CoZrHfSi2 in #12 | r²SCAN | lattice parameter a: 9.843 Å | b lattice parameter: 3.853 Å | lattice constant c: 9.369 Å | density ρ: 8.190 g/cm^3 | mean distance to the closest neighbouring atom: 2.451 Å | conventional-cell β: 118.5 °
CsSiN in #129 | GGA-PBEsol (remark: doubtful: the cells may differ in a second way, such as a distortion that only some of them made, so their differences needn't come from the stated change) | electron band mass: 1.82 m0
AlCrF6 in #123, P4/mmm ordered phase, 67% dissimilar pairs | GGA-PBEsol | V/N: 12.7 Å3/atom
Fe4CoTi in #216 | GGA-PBEsol | net magnetization: 1.28 μ_B/atom
MgHgZn2Te4 in Ama2 | HSE | theoretical band gap: 1.55 eV
MgRb2F2I2 in #139 | r²SCAN (remark: without LO-TO splitting) | highest phonon wavenumber at q = 0 (without LO–TO splitting): 315 cm⁻¹
C10H4F2O2Se in #62 | r2SCAN+D3(BJ) | electron band mass: 2.59 m0
SnNi10SiSe4 in #65, -2.4% uniaxial deformation along [001], cell otherwise fixed | N12 | mean density of states in a window of roughly ±0.4 eV centred on EF: 0.577 states/eV per atom
W2Re2S5Te3 in P3m1, +2% biaxial strain in the (0001) plane | SCAN+rVV10 | V/N: 20.4 Å3/atom
RuCo2IrRh2Al6 in Pmm2, Pmm2 order with 17% unlike pairs | r²SCAN | net magnetization: 0.06 μ_B/atom
MnNaRbH6 in #216 | WC (remark: without LO-TO splitting) | highest phonon wavenumber at q = 0 (without LO–TO splitting): 1718 cm⁻¹
AgSr2O2I in #166 | SCAN | lowest photon energy hν with α ≥ 10 μm⁻¹: 3.504 eV | spectral reflectance at 589 nm: 13.11 % | real part of the complex refractive index at 589 nm: 2.135 | optical constant k at λ = 589 nm: 0.000 | real part of the complex refractive index at 193 nm: 2.320 | optical constant k at λ = 193 nm: 0.929
ZnMg2S2Te in #156, lattice fixed to that of Mg2SnS2Te | HSE03 | theoretical band gap: 0.28 eV
Au3V in #221 | DFT-LDA | mean density of states in a window of roughly ±0.2 eV centred on EF: 0.955 states/eV per atom | average electron speed at the Fermi level: 2.701 10⁵ m/s | spin polarization near EF: 35.65 % | max. atomic spin moment ms: 2.393 μB
Zn6Co3Ta2Hf in #35 | PET-OMat-S (machine-learned potential) | lowest optical-branch frequency at the BZ center (negative for an imaginary mode): 72.93 cm⁻¹
V4SiSe8 in #216 | SevenNet-0 (machine-learned potential) | ΔEf: -0.67 eV/atom
PtNb7 in #139 | LDA (VWN) | mean density of states in a window of roughly ±0.2 eV centred on EF: 0.819 states/eV per atom
Ir8Fe3 in #12 | GGA-PBEsol | vL (polycrystal): 5.308 km s⁻¹ | polycrystalline transverse sound velocity: 3.094 km s⁻¹ | Debye temperature from elastic wave velocities: 431.3 K
Mg3TiZr2 in #123 | GGA-PBEsol | C33: 81.92 GPa | C44: 67.27 GPa | Poisson's ratio (Hill): 0.324
Cr2Y2C3 in #12, (001) in-plane biaxial strain of +2% | GGA-PBEsol | theoretical band gap: 0.00 eV
PbSn4 in #164 | WC | mean density of states in a window of roughly ±0.2 eV centred on EF: 0.521 states/eV per atom
Co4IrTa in #216, (001) in-plane biaxial strain of -0.75% | HSE | theoretical band gap: 0.00 eV
ordered MgS0.2Te0.8 in #44 | GGA-PBEsol | lowest optical-branch frequency at the BZ center (negative for an imaginary mode): 37.74 cm⁻¹
Ni3Ti in #139 | r²SCAN | V/N: 11.5 Å3/atom [observed: Ni3Ti (P63/mmc): volume 11.67 Å³/atom (diffraction)]
SrMnIrAs2 in F222, +0.8% uniaxial strain along [001] | SevenNet-l3i5 (machine-learned potential) | V/N: 20.2 Å3/atom
C10H8Br2I2Sb2Pt in P-1 | GAM (remark: doubtful: it includes the strain energy of another functional's geometry) | ΔEf: 0.05 eV/atom
PdAu4FeSb in #123 | GGA-PBEsol (remark: not the ground state) | theoretical band gap: 0.00 eV
Ni3Ir5 in #119, (001) in-plane biaxial strain of -1.6% | r²SCAN | strain along the (001) plane normal: 1.699 %
wolframite-type VInO4 in #13, (100) in-plane biaxial strain of +2% | r²SCAN | V/N: 11.3 Å3/atom [observed: unstrained VInO4 (Cmcm): volume 13.53 Å³/atom (diffraction)]
Ni4PdTi in #216, ε_[001] = -1.2%, uniaxial | GGA-PBEsol | V/N: 11.7 Å3/atom
ReNbS4 in #160 | TPSS | theoretical band gap: 0.00 eV [observed: ReNbS4 (alloy, P-6m2): optical gap 1.03 eV (1 layer, FTIR absorption onset)]
ZnSc3 in #221 | optPBE-vdW | bulk elastic modulus: 60 GPa